DFT results

As measured, Ba2CaMoO6 (Fm-3m) has a highest zone-centre phonon of 802 cm⁻¹ (powder, Raman). Within GGA-PBEsol, Ba2CaMoO6 (I4/m) (remark: without LO-TO splitting) is found to have a highest Γ-point phonon frequency of 785 1/cm.
Within rev-vdW-DF2, PtTe2 (P-3m1) (-2% biaxial strain in the (10-10) plane) (remark: without LO-TO splitting) is found to have a highest Γ-point phonon frequency of 169 1/cm.
Within MACE-MPA-0 (machine-learned potential), HfGeTiO6 (P3m1, no. 156) (remark: without LO-TO splitting) is found to have a highest Γ-point phonon frequency of 580 1/cm.
Within SevenNet-l3i5 (machine-learned potential), RhCu (P-6m2, no. 187) (remark: without LO-TO splitting) is found to have a highest Γ-point phonon frequency of 246 1/cm.